Calculated properties

formula, symmetry, system, theory, remark, result, experimental value
tetragonal V5B2Si, No. 140, +2% uniaxial strain along [110], r2SCAN meta-GGA, -, average transverse strain -0.415 %, -
rock salt LuS, -, -, revPBE, -, density of states within about 0.2 eV of the Fermi energy 0.431 states/eV per atom; mean Fermi speed 8.947 10⁵ m/s, -
Al4NPAs2, Cm, -, PBE+D2, doubtful: the gap is so narrow that the bands may be crossed or inverted, "computed direct gap Eg,dir 0.145 eV", -
trigonal ZnMnSe2, No. 156, -0.8% biaxial strain in the (11-20) plane, DFT (PBEsol), -, out-of-plane strain ε⊥ for the (11-20) orientation 0.904 %, -
tetragonal TiZrBa2O6, No. 123, "+1.6% uniaxial strain along [110], other dimensions held", rigid-ion Morse (force field), -, strain energy Es 3.211 meV atom⁻¹; uniaxial stress σ (positive in tension) 4.561 GPa, -
hexagonal NbMoN2, No. 187, -, DFT (PBEsol), -, atomic volume 10 Å³/atom, -
Te2MoO9, Cmmm, -, PET-OMAD-S (machine-learned potential), without LO-TO splitting, highest phonon wavenumber at q = 0 (without LO–TO splitting) 849 cm^-1, -
trigonal AlCuAg, No. 156, -, DFT (PBEsol), -, K0 121 GPa, -
rhombohedral AlGaO3, No. 148, R-3 order with 38% unlike pairs, PBE0@PBE, -, computed VBM–CBM gap 6.6 eV, "AlGaO3 (alloy, R-3c): band gap = 6.45 eV (film, XPS energy-loss onset)"
rhombohedral ordered Mg0.2Zn0.8O, No. 160, -, DFT (PBEsol), -, atomic volume 12 Å³/atom, -
tetragonal AgSc, No. 129, -, AM05, -, density of states within about 0.2 eV of the Fermi energy 1.394 states/eV per atom; mean Fermi speed 1.506 10⁵ m/s, -
pyrochlore Zr2Y2O7, -, -1.6% biaxial strain in the (001) plane, DFT (PBEsol), doubtful, hole effective mass (harmonic mean over directions) 0.821 m₀, -
trigonal Ge2Sc2Te5, No. 164, +2% uniaxial strain along [1-100], HSEsol, -, "computed direct gap Eg,dir 1.036 eV", -
trigonal K4SbTaO6, No. 143, -3% uniaxial strain along [0001], DFT (PBE), -, cell length a 6.132 Å; unit-cell parameter c 6.391 Å; crystallographic density Dx 4.429 g cm⁻³; average nearest-neighbor distance ⟨dNN⟩ 2.193 Å; minimum first-shell distance around K 2.541 Å; longest K–X distance (X = first-shell neighbor) 3.569 Å, -
BaAl2HfO6, Imm2, -, DFT (PBE), -, formation enthalpy -2.9 eV atom⁻¹, -
YLuO3, R32, -, MACE-MPA-0+D3(BJ) (machine-learned potential), -, lowest zone-centre optic mode frequency (negative when imaginary) 131.1 cm^-1, -
In7AlP7As, Pm, +0.5% biaxial strain in the (001) plane, DFT (PBEsol), -, hole effective mass (harmonic mean over directions) 0.136 m₀; strain energy Es 0.526 meV atom⁻¹; average in-plane stress (tensile positive) 0.690 GPa, -
orthorhombic WTiSi2, No. 25, -, r2SCAN meta-GGA, -, atomic volume 15 Å³/atom, -
orthorhombic TiZrSn2O6, No. 25, +1.5% uniaxial strain along [010], r2SCAN meta-GGA, -, longest O–X distance (X = first-shell neighbor) 2.144 Å; average transverse strain -0.643 %, -
trigonal Zn3CdS3Se, No. 156, -, PBE+D3(BJ), -, average electron effective mass 0.15 m₀, -
8H-SiC, P63mc, -, DFT (PBE), -, cell length a 3.102 Å; unit-cell parameter c 20.29 Å; crystallographic density Dx 3.151 g cm⁻³; average nearest-neighbor distance ⟨dNN⟩ 1.899 Å, "a = 3.078, c = 20.108 Å (8H); SiC (α (hexagonal), P63mc): density = 3.21 g/cm³"
Sc3In2Al3N8, C2/m, -, PET-OMat-S (machine-learned potential), -, K0 192 GPa, -
hexagonal Pd2Ge, No. 194, at 10 GPa, DFT (PBE), -, atomic volume 14 Å³/atom, -
monoclinic WTiO5, No. 6, -, optB88-vdW, -, hole effective mass (harmonic mean over directions) 1.895 m₀, -
triclinic TiSi2GeO8, No. 2, at 4 GPa, DFT (PBEsol), -, atomic volume 9 Å³/atom, -
cubic SnFe3, No. 221, -, DFT (PBE), -, atomic volume 14 Å³/atom, SnFe3 (P63/mmc): volume = 13.98 Å³/atom (diffraction)
zinc blende HfC, -, -, PBE0@PBE, "doubtful: the step to a band edge, which was taken from another method's bands, may not hold here", computed VBM–CBM gap 1.7 eV, -
monoclinic Ni3Pd2CoFe2, No. 12, +1.6% biaxial strain in the (010) plane, EAM (force field), -, strain energy Es 4.785 meV atom⁻¹; average in-plane stress (tensile positive) 3.823 GPa, -
hexagonal PtWS2Te2, No. 187, -, DFT (PBE), -, density of states within about 0.2 eV of the Fermi energy 0.551 states/eV per atom, -
orthorhombic RhCo9, No. 38, -, PET-OMat-S (machine-learned potential), -, lowest zone-centre optic mode frequency (negative when imaginary) 130.8 cm^-1, -
ZnTe, F-43m, +0.8% biaxial strain in the (001) plane, bond-order (force field), -, atomic volume 28 Å³/atom, unstrained ZnTe (F-43m): volume = 28.22 Å³/atom (diffraction)
hexagonal ordered Ge0.75Si0.25, No. 187, -1.5% uniaxial strain along [0001], DFT-LDA, doubtful: the gap is so narrow that the bands may be crossed or inverted, "computed direct gap Eg,dir 0.120 eV", -